According to HISS, cubic NaIr2 (Fd-3m, no. 227) has a lowest optical phonon frequency at Γ (imaginary shown as negative) of -53.80 1/cm.
At the hybrid DFT (HSE06) level, GaAl3N4 (P-43m) shows a theoretical bandgap energy of 4.66 eV. In the lab, Al0.75Ga0.25N (alloy, wurtzite, P63mc) shows a band gap of 5.25 eV (film, 300 K, deep-UV photoluminescence).